Task: estimate the PBEsol+DMFT result for AlNi4Sb (F-43m).
Answer: calculated band gap 0.00 eV

Q: What does SevenNet-0 (machine-learned potential) give for Ag2GeLaSi (I4mm) (-1.2% biaxial strain parallel to (001)) (remark: without LO-TO splitting)?
A: The highest zone-center phonon is 324 cm-1.

Task: estimate the EAM (force field) result for CoTa2 (I4/mcm) (+2% biaxial strain parallel to (110)).
Answer: volume 16.1 Å³/atom
Measurements on unstrained CoTa2 (I4/mcm) find a volume of 15.49 Å³/atom (diffraction).

Q: What does r²SCAN+rVV10+SOC give for AlBGa2P4 (P3m1) (-1.5% biaxial strain parallel to (10-10))?
A: The volume is 17.7 Å³/atom.

Q: What does r²SCAN+rVV10 give for AgPd2Sn (P4/mmm) (constrained to the Au2AgSn lattice) (remark: doubtful)?
A: The mean Fermi velocity is 7.259 10⁵ m/s.

Q: What does Stillinger-Weber (force field) give for 10H-SZn (P63mc) (+1.5% (11-20) biaxial strain, out-of-plane dimension fixed)?
A: The energy relative to the unstrained cell is 4.323 meV/atom and the mean in-plane stress, positive in tension is 2.225 GPa.

Task: estimate the vdW-DF3-opt1 result for rutile O2Pb (+1.2% biaxial strain parallel to (100)).
Answer: volume 14.4 Å³/atom
In the lab, unstrained O2Pb (P42/mnm) shows a volume of 13.88 Å³/atom (diffraction).

Q: What does SevenNet-l3i5 (machine-learned potential) give for CHf4N3 (Amm2)?
A: The shear modulus (Hill average) is 68.59 GPa, the Young's modulus (Hill average) is 187.9 GPa, the Poisson's ratio (Hill average) is 0.369, the longitudinal speed of sound in a polycrystal is 5.088 km/s, the transverse speed of sound in a polycrystal is 2.316 km/s and the elastic Debye temperature is 335.2 K.

Task: estimate the PBE0 result for HfO4Zn2 (Cmmm).
Answer: bulk modulus 172 GPa

Task: estimate the PET-OMat-S (machine-learned potential) result for Hf3Rh4Sb4Ti (P-43m).
Answer: bulk modulus 133 GPa

Q: What does PBEsol+SOC give for As2Fe3 (P-3m1)?
A: The calculated band gap is 0.00 eV.

Q: What does PBEsol give for CaO8SrW2 (I-4)?
A: The volume is 13.6 Å³/atom.

Q: What does HSE06 give for Ag2CuTaTe4 (P-42m) (at 3 GPa)?
A: The calculated band gap is 1.70 eV.

Task: estimate the PBEsol result for AgInTe2 (I-42d) (external pressure of 2 GPa).
Answer: lowest optical phonon at the zone centre (negative if imaginary) 22.87 cm⁻¹

Task: estimate the r2SCAN result for Be2Cd4SeTe5 (P3m1).
Answer: hole mass (harmonic mean over directions) 0.302 m_e

Q: What does BEEF-vdW give for GaInO7Zn4 (P63/mmc) (+2.4% (0001) biaxial strain, out-of-plane dimension fixed)?
A: The energy relative to the unstrained cell is 12.82 meV/atom and the mean in-plane stress, positive in tension is 6.738 GPa.

Task: estimate the PBEsol result for BaO3 (Aea2).
Answer: volume 16.4 Å³/atom

Q: What does PET-OMAD-S (machine-learned potential) give for Na2HgGeSe4 (I-42m)?
A: The elastic constant C44 is 7.85 GPa, the Poisson's ratio (Hill average) is 0.329, the longitudinal speed of sound in a polycrystal is 2.781 km/s, the transverse speed of sound in a polycrystal is 1.406 km/s and the elastic Debye temperature is 163.5 K.

Task: estimate the LAK result for Cd2HgS4Zn (R3m) (remark: doubtful: it includes the strain energy of another functional's geometry).
Answer: formation energy -0.73 eV/atom

Q: What does PBEsol give for LuNO2Ti (I212121) (constrained to the LaTiNO2 lattice)?
A: The mean electronic relative permittivity is 8.141 and the long-wavelength refractive index (mean over directions) is 2.853.

Q: What does HSE06 give for Mg2O5Zn3 (I4/mmm) (+1% biaxial strain parallel to (001))?
A: The calculated smallest direct gap is 4.411 eV.
Experimentally, Zn0.6Mg0.4O (alloy, wurtzite, P63mc) has an optical gap of 4.35 eV (film, 298 K, direct-gap plot, excitonic edge, barrier layer, optical transmittance).

Task: estimate the PBEsol result for InAl3N3As (Pm).
Answer: formation energy -0.70 eV/atom

Task: estimate the PBEsol result for CGe2Sn3 (I-4m2) (uniaxial [001] strain of +1%).
Answer: volume 23.9 Å³/atom

Q: What does PBEsol+DMFT give for S2Ti (P42/mnm)?
A: The largest lasting moment of a d shell in the paramagnet is 0.000 μB and the largest instantaneous moment of a d shell is 1.462 μB.

Task: estimate the SCAN+rVV10 result for Mg2OS (Cmmm).
Answer: energy of mixing from MgS and MgO in the P42/mnm structure 73.22 meV/atom

Q: What does r2SCAN give for Al2BGa2P5 (R3m) (+1% biaxial strain parallel to (10-10))?
A: The calculated band gap is 1.03 eV.

Q: What does PBEsol give for Al3Rh (C2/c)?
A: The lowest optical phonon at the zone centre (negative if imaginary) is 115.2 cm⁻¹, the electron-phonon coupling constant λ is 0.394 and the electrons' mean free path at 300 K is 6.789 nm.

Task: estimate the MACE-MPA-0+D3(BJ) (machine-learned potential) result for CTe2 (Pa-3).
Answer: formation energy 1.20 eV/atom

Task: estimate the r2SCAN result for Mo2NbRu4Si5 (I4/mmm).
Answer: density of states within about 0.4 eV of the Fermi level 0.460 states/eV per atom

Task: estimate the PET-OMAD-S (machine-learned potential) result for KSr4 (R-3m).
Answer: formation energy 0.07 eV/atom

Q: What does r2SCAN give for AsIn2N (P3m1)?
A: The volume is 21.5 Å³/atom.

Task: estimate the PBEsol result for PrInSe2 (Amm2).
Answer: formation energy -1.28 eV/atom